Simulation summary

## Ga$_{2}$AlBN$_{4}$ [P$\bar{4}$2m]
PET-OMat-S (machine-learned potential) results
average volume per atom: 9.8 Å3/atom

## RhO$_{2}$ [R$\bar{3}$m]
vdW-DF2 results
average volume per atom: 12.7 Å3/atom

## ordered Mg$_{0.5}$Cd$_{0.5}$Se [Pmc2$_{1}$]
GGA-PBEsol results
average volume per atom: 27.2 Å3/atom

## Sr$_{3}$BAsO$_{3}$ [P6$_{3}$/mmc]
GGA-PBEsol results
average volume per atom: 19.2 Å3/atom

## ordered Ge$_{0.5}$Sn$_{0.5}$Se [P4/mmm]
SevenNet-l3i5 (machine-learned potential) results
average volume per atom: 25.5 Å3/atom

## ordered Hf$_{0.5}$Zr$_{1.5}$Pd [P4mm]
GGA-PBEsol results
average volume per atom: 19.3 Å3/atom

## ZrSe$_{2}$ [R$\bar{3}$m]
CHGNet 0.3.0+D3(BJ) (machine-learned potential) results
average volume per atom: 25.2 Å3/atom

## Zn$_{2}$SnSiAs$_{3}$P [P1]
r²SCAN+SOC results
average volume per atom: 22.6 Å3/atom

## Hg$_{2}$PCl$_{2}$ [C2/m]
WC results
average volume per atom: 23.5 Å3/atom

## Ti$_{8}$Mo$_{2}$NiPd [I4/mmm]
GGA-PBEsol results
average volume per atom: 15.3 Å3/atom

## ordered In$_{0.25}$Ga$_{0.75}$As [Pm]
GGA-PBEsol results
average volume per atom: 24.0 Å3/atom

## Bi$_{2}$Te$_{2}$Se [Immm]
vdW-DF3-opt2 results
average volume per atom: 33.6 Å3/atom

## Co$_{4}$SbAs$_{3}$S$_{4}$ [P1]
GGA-PBEsol results
average volume per atom: 14.4 Å3/atom

## NaPbTeF [P4/nmm], at 6 GPa
PET-OMat-S+D3(BJ) (machine-learned potential) results
average volume per atom: 21.4 Å3/atom

## AlIn$_{3}$PAs$_{3}$ [Cm]
PET-OMat-S (machine-learned potential) results
average volume per atom: 21.9 Å3/atom

## NbVAg$_{8}$ [Cmmm]
r²SCAN results
average volume per atom: 16.8 Å3/atom

## ordered InP$_{0.4}$As$_{0.6}$ [Cm], at 6 GPa
PET-OMAD-S (machine-learned potential) results
average volume per atom: 24.9 Å3/atom

## Ga$_{5}$PAs$_{2}$Sb$_{2}$ [Imm2]
r²SCAN results
average volume per atom: 24.5 Å3/atom

## BaSn$_{2}$O$_{3}$ [C2/c]
BEEF-vdW results
average volume per atom: 22.1 Å3/atom

## CsBrF$_{2}$ [R$\bar{3}$m], +1.5% biaxial strain in the (0001) plane
MACE-MPA-0 (machine-learned potential) results
average volume per atom: 25.6 Å3/atom

## TaIr [I4$_{1}$/amd]
HSE results
average volume per atom: 15.8 Å3/atom
experimental value: TaIr (Pmma): volume 15.47 Å³/atom (diffraction)

## ScCu2GaO4 [P-3m1], +2.25% biaxial strain in the (0001) plane
GGA-PBEsol results
average volume per atom: 12.2 Å3/atom

## PbRe$_{2}$O$_{6}$ [P$\bar{3}$1m]
HSE results
average volume per atom: 14.2 Å3/atom

## L12 Fe$_{3}$Pt
r²SCAN+rVV10 results
average volume per atom: 13.0 Å3/atom
experimental value: volume 12.97 Å³/atom (diffraction)

## InZrLa₂O [P4/mmm, no. 123]
r²SCAN results
average volume per atom: 23.9 Å3/atom

## BaSr$_{2}$Cd [I4/mmm]
GGA-PBEsol results
average volume per atom: 43.6 Å3/atom

## Cu$_{2}$MnSiSe$_{2}$Te$_{2}$ [Fmm2]
HISS results
average volume per atom: 24.7 Å3/atom

## K₂PtCl₄ [P4/mmm, #123]
MS-B86bl results
average volume per atom: 33.0 Å3/atom
experimental value: volume 29.23 Å³/atom (diffraction)

## HfVSi2O7 [C2], at 3 GPa
GGA-PBEsol results
average volume per atom: 11.3 Å3/atom

## PbHgBr$_{2}$I$_{2}$ [C2/m]
vdW-DF3-opt2 results
average volume per atom: 35.8 Å3/atom

## BeZn$_{3}$Se$_{2}$Te$_{2}$ [Pmm2]
r²SCAN results
average volume per atom: 24.1 Å3/atom

## orthorhombic perovskite MgTiO$_{3}$
vdW-DF2 results
average volume per atom: 10.4 Å3/atom
experimental value: MgTiO3 (R-3): volume 10.25 Å³/atom (diffraction)